rhombohedral O3SnZn in R32
functional: DFT-r2SCAN
calculated lowest direct bandgap: 1.869 eV
observed: O3SnZn (R-3): band gap = 3.7 eV (powder, optical absorption)

trigonal MgPb2Te4Zn in P3m1
functional: DFT-PBEsol
remark: doubtful
directionally averaged hole effective mass (harmonic mean): 0.427 m0

BaMg2P2O8 in P-3, -3% biaxial strain in the (0001) plane, other dimensions held
functional: HSE03
calculated lowest direct bandgap: 6.636 eV

RhC6N6H3 in P-31m
functional: rVV10
remark: doubtful: it relaxed to a cell whose proportions differ from the given one's by over 8%
atomic volume: 14 Å^3/atom

monoclinic Al4Bi4Ga3In3P6 in Cm
functional: DFT-r2SCAN
atomic volume: 26 Å^3/atom

cubic InY2Zn in Fm-3m
functional: DFT (LDA)
average DOS within approximately ±0.2 eV of the Fermi level: 0.752 states/eV per atom
average band velocity magnitude at EF: 3.081 10⁵ m/s

Zr4NbN4 in I4/m
functional: DFT-PBEsol
E_f: -1.7 eV atom⁻¹

monoclinic Al2InO6Sc in Cm
functional: DFT-PBEsol
effective mass of electrons: 0.35 m0

tetragonal Ni2PdSi2 in I4/mmm, at 6 gigapascals
functional: DFT-PBEsol
reflectance R at λ = 589 nm: 58.59 %
index of refraction n for 589 nm light: 2.995
absorption index k at 589 nm: 3.601
index of refraction n for 193 nm light: 1.752
absorption index k at 193 nm: 2.103

hexagonal AsSe in P63/mmc, at 4.5 gigapascals
functional: DFT (LDA)
atomic volume: 23 Å^3/atom
observed: AsSe (P21/c) at ambient pressure: volume = 26.63 Å³/atom (diffraction)

VPt4Ni3Si4 in Pm
functional: BEEF-vdW
average DOS within approximately ±0.4 eV of the Fermi level: 0.590 states/eV per atom

BiSb3SeTe5, 2D slab, uniaxial strain εyy = +1%, y in-plane and ⊥ shortest lattice vector
functional: HSE06@PBE
remark: doubtful
CBM depth below vacuum: 4.2 eV